HSE gives InAl4PSb4 (I-4) (at 1 GPa) a calculated band gap of 1.76 eV.
HSE06+D3 gives HP1-silicon(IV) sulfide a calculated band gap of 4.32 eV.
GW (G0W0 from r2SCAN) gives As3In7P4 (R3m, no. 160) (R3m-ordered, unlike-pair fraction 14%) a calculated band gap of 0.72 eV.
rMS-RPBEl predicts that the strontium aluminum hafnium oxide SrAl2HfO6 (P-6m2, no. 187) has a calculated band gap of 0.00 eV.
HSE gives BaSn (R-3m) a calculated band gap of 0.00 eV.
HSE gives ZnTe (zinc telluride) (F-43m, no. 216) a calculated band gap of 2.23 eV. In the lab, it shows a band gap of 2.26 eV (298 K).
PBE0 predicts that PbHfO3 (lead hafnium oxide) (Ima2, no. 46) has a calculated band gap of 3.90 eV. Experimentally, PbHfO3 (perovskite, Pbam) has a band gap of 3.4 eV (optical measurement).
GGA-PBEsol gives the magnesium lead tin selenide MgPbSn2Se4 (P2/m, no. 10) (sheared by +3.6% between the [100] and [010] axes) a calculated band gap of 0.00 eV.
HSE predicts that Rh7Ag (Fm-3m) (-1.2% biaxial strain in the (001) plane) has a calculated band gap of 0.00 eV.
DFT-LDA gives La2ZnSi (P4/mmm) a calculated band gap of 0.00 eV.
DSH predicts that K2UO4 (potassium monouranate) (I4/mmm, no. 139) (ε_biax = +1% in the (100) plane) has a calculated band gap of 6.20 eV.
HSE gives Be2Zn3Se3Te2 (R3m) a calculated band gap of 1.90 eV.
WC gives the scandium germanide ScGe3 (Cmcm, no. 63) a calculated band gap of 0.00 eV.
HSE gives Au2Ba2LuScTe6 (C2/m, no. 12) a calculated band gap of 0.95 eV.
SCAN+rVV10 predicts that ZrS3 (zirconium trisulphide) (P21/m, no. 11) (sheared by +2.25% between the [001] and [010] axes) has a calculated band gap of 1.44 eV. In the lab, unstrained ZrS3 (monoclinic, P21/m) shows an optical gap of 2.17 eV (single crystal, optical transmission).
GGA-PBEsol gives the barium magnesium fluoride Ba2MgF6 (I4/mmm, no. 139) a calculated band gap of 6.88 eV.
HSE gives Br6GeSr (Fm-3m, no. 225) a calculated band gap of 1.35 eV.
PBEsol+DMFT predicts that the Co-Pt-Ni compound CoPt3Ni4 (Imm2, no. 44) (ε_biax = +1% in the (100) plane) has a calculated band gap of 0.00 eV.
evGW@r2SCAN predicts that LiAgCrO4 (I-4) (+1.2% uniaxial strain along [001]) has a calculated band gap of 5.58 eV.
WC predicts that MgPt2 (Fd-3m) (on the lattice of MgNi2) has a calculated band gap of 0.00 eV.
GGA-PBEsol gives O8P2RuTi (Amm2, no. 38) a calculated band gap of 0.00 eV.
GGA-PBEsol gives the Sc-In-Tl compound Sc5In4Tl (P4/mmm, no. 123) a calculated band gap of 0.00 eV.
HISS predicts that the Ti-Nb-Rh-In compound TiNbRh6In4 (Cmmm, no. 65) has a calculated band gap of 0.00 eV.
GGA-PBEsol gives the rhodium germanide Rh5Ge (C2/m, no. 12) a calculated band gap of 0.00 eV.
HISS gives the yttrium titanium nitride Y5Ti3N8 (R-3m, no. 166) (+1.6% axial strain in the [1-100] direction) a calculated band gap of 0.00 eV.
DFT-LDA predicts that the Pt-Cu compound Pt3Cu2 (R-3m, no. 166) (pressurized to 20 GPa) has a calculated band gap of 0.00 eV.
GGA-PBEsol gives Ru4Zn3Sn (I4/mmm) a calculated band gap of 0.00 eV.
GGA-PBEsol gives the yttrium carbide Y5C (R-3m, no. 166) (uniaxial ε_[1-100] = +2.4%, ε_⊥ = 0) a calculated band gap of 0.00 eV.
r²SCAN predicts that Cd4MgS3Te2 (R3m, no. 160) has a calculated band gap of 0.59 eV.
r2SCAN+D3(BJ) predicts that GaBNSb (Cmm2) (on the lattice of GaBNAs) has a calculated band gap of 0.00 eV.
revTPSS predicts that Pd2Au3CuIn3 (P-62m) (at 5 GPa) has a calculated band gap of 0.00 eV.
vdW-DF-cx predicts that Pb3GeSe4 (I4/mmm) has a calculated band gap of 0.26 eV.